First-principles data

layered antiperovskite Na4OI2 by HSEsol => calculated maximum gap around the Fermi energy 3.589 eV, calculated E_gap (HOMO-LUMO) 3.589 eV
Ba2CaAl2P4 (P-1) by HSE => calculated maximum gap around the Fermi energy 1.049 eV, calculated E_gap (HOMO-LUMO) 1.049 eV
lanthanum bismuth aluminum oxide (LaBiAl2O6) (Imm2), point defect P_O (site 2 of 3), dopant: P, 16.7% by HSE => calculated maximum gap around the Fermi energy 1.111 eV, calculated E_gap (HOMO-LUMO) 0.000 eV
strontium zinc oxide (SrZnO2) (P3121) by DD-RSH-CAM => calculated maximum gap around the Fermi energy 5.531 eV, calculated E_gap (HOMO-LUMO) 5.531 eV; vs experiment: SrZnO2 (Pnma): band gap = 3.95 eV (nanostructure, optical absorption edge)
cubic In2O3 by GW (G0W0@r2SCAN) => calculated maximum gap around the Fermi energy 2.309 eV, calculated E_gap (HOMO-LUMO) 2.309 eV; vs experiment: band gap = 2.8 eV (indirect)
Mg2C3 (Pnnm) by DD-RSH-CAM => calculated maximum gap around the Fermi energy 2.859 eV, calculated E_gap (HOMO-LUMO) 2.859 eV
scandium gallium aluminum nitride (Sc2GaAl5N8) (Cm), neutral point defect Ga_i, 32-atom simulation cell by GGA-PBEsol => calculated maximum gap around the Fermi energy 1.420 eV, calculated E_gap (HOMO-LUMO) 0.000 eV
Ga8Te3Se5, two-dimensional (2D) nanosheet by HISS => calculated maximum gap around the Fermi energy 2.713 eV, calculated E_gap (HOMO-LUMO) 2.713 eV
magnesium cadmium zinc sulfide (Mg2Cd3ZnS6) (P3m1), point defect In_Cd (site 1 of 3), 1-in-12 replacement by r2SCAN+rVV10 (remark: doubtful: the moment doesn't fit the electron count, so bands are partly filled on this k-mesh) => calculated maximum gap around the Fermi energy 1.679 eV, calculated E_gap (HOMO-LUMO) 0.000 eV
CaZnSbH (P3m1), neutral point defect V_Zn, 36-atom simulation cell by r²SCAN => calculated maximum gap around the Fermi energy 1.326 eV, calculated E_gap (HOMO-LUMO) 0.000 eV
LuPb2SbO6 (C2/m), neutral point defect H_i, 30-atom simulation cell by TPSSh (remark: doubtful: the cell's symmetry or starting geometry may have kept it from a lower structure) => calculated maximum gap around the Fermi energy 1.195 eV, calculated E_gap (HOMO-LUMO) 1.126 eV, cell spin magnetic moment 1 μB, largest local spin magnetic moment μ_spin 0.278 μB
β-InSe by GW (G0W0@r2SCAN) => calculated maximum gap around the Fermi energy 1.444 eV, calculated E_gap (HOMO-LUMO) 1.444 eV; vs experiment: band gap = 1.27 eV (300 K, optical absorption)
calcium vanadium oxide (CaV2O6) (C2/m), point defect Nb_V, 1-in-6 replacement by DD-PBE0 => calculated maximum gap around the Fermi energy 5.508 eV, calculated E_gap (HOMO-LUMO) 5.508 eV
TiSiC2 (P-4m2), point defect B_C, 1-in-16 replacement by N12 => calculated maximum gap around the Fermi energy 0.210 eV, calculated E_gap (HOMO-LUMO) 0.210 eV
Ga4GeSb2Te (I-42m), point defect P_Sb, 1-in-10 replacement by HSE => calculated maximum gap around the Fermi energy 0.933 eV, calculated E_gap (HOMO-LUMO) 0.933 eV
thorium iron hydride (ThFeH6) (R-3m), neutral point defect V_Th, 32-atom simulation cell by DD-r2SCANH => calculated maximum gap around the Fermi energy 2.004 eV, calculated E_gap (HOMO-LUMO) 2.004 eV
strontium yttrium fluoride (SrY2F8) (P4/mmm), point defect Cl_F, 1-in-24 replacement by HSE => calculated maximum gap around the Fermi energy 7.514 eV, calculated E_gap (HOMO-LUMO) 7.514 eV
stannite-type Cu2ZnSnSe4 by HSE (remark: doubtful) => calculated maximum gap around the Fermi energy 0.626 eV; vs experiment: Cu2ZnSnSe4 (tetragonal (kesterite or stannite), I-4): band gap = 0.95 eV (300 K, spectroscopic ellipsometry)
zinc vanadium oxide (ZnVO3) (Cmcm), point defect Cl_O (4-fold site), 1-in-18 replacement by DD-PBE0 (remark: doubtful) => calculated maximum gap around the Fermi energy 1.435 eV
orthorhombic SiS2 (Ibam), point defect Ga_Si, 1-in-12 replacement by HSE06+D3(BJ) => calculated maximum gap around the Fermi energy 3.701 eV, calculated E_gap (HOMO-LUMO) 0.000 eV
Ca2GeS4 (P21) by HSE12 => calculated maximum gap around the Fermi energy 3.965 eV, calculated E_gap (HOMO-LUMO) 3.965 eV
alpha-quartz GeO2 by HSE => calculated maximum gap around the Fermi energy 5.486 eV, calculated E_gap (HOMO-LUMO) 5.486 eV; vs experiment: band gap = 6.6 eV (hexagonal, quartz type)
hafnium molybdenum oxide (HfMo2O8), neutral point defect V_O (2-fold site) in a sheet, 33-atom simulation cell by HSE12 => calculated maximum gap around the Fermi energy 2.751 eV, calculated E_gap (HOMO-LUMO) 2.598 eV
LiNi2IO6 (R3) by HSE => calculated maximum gap around the Fermi energy 3.393 eV, calculated E_gap (HOMO-LUMO) 3.393 eV, largest local spin magnetic moment μ_spin 1.736 μB